Computed values

| crystal | space group | system | theory | remark | calculated band-gap energy [eV] | experiment |
|---|---|---|---|---|---|---|
| In3GaSe2S2 | Cm | at 3 GPa | optB88-vdW | - | 0.72 | - |
| TiP2O6F2 | P-3m1 | +0.75% biaxial strain in the (0001) plane | HSE06+D3 | - | 4.06 | - |
| Sc2YAl2N5 | R3m | +1.5% biaxial strain in the (0001) plane | r2SCAN | - | 0.60 | - |
| In2AlAsSb2 | P3m1 | - | HSE06 | - | 0.21 | - |
| FeCdSn2SbAs3 | Cm | - | r2SCAN | not the ground state | 0.00 | - |
| Mg2Cu3P | R-3m | - | HISS | - | 0.00 | - |
| HfSiO4 | I41/amd | - | HSE06 | - | 7.24 | HfSiO4 (amorphous): band gap 6.0 eV |
| ordered Mg0.5Hg0.5S | P3m1 | - | HSE06 | - | 1.51 | - |
| Cd2ZnSe3 | I-4m2 | at 6 GPa | r²SCAN0 | - | 2.87 | Cd2ZnSe3 (alloy, P63mc) at ambient pressure: band gap 1.99 eV (295 K, photoluminescence) |
| Hf3O | R-3c | - | HSE06 | - | 0.00 | - |
| Cu2MgSiS4 | Pc | - | r2SCAN | - | 2.25 | Cu2MgSiS4 (orthorhombic, Pmn21): band gap 3.2 eV |
| ordered Cs0.5Rb0.5Cd0.5Zn0.5F3 | F-43m | - | CAM-B3LYP | - | 8.86 | - |
| Sb2SO6 | C2/c | -2.25% biaxial strain in the (010) plane | PBE0-1/3 | - | 5.63 | - |
| Ti6CuPd | Pm-3 | - | r²SCAN+SOC | - | 0.00 | - |
| NbAu2 | P6/mmm | at 12 GPa | MS-PBEl | - | 0.00 | - |
| Ca2YCu3 | P4/mmm | - | HISS | - | 0.00 | - |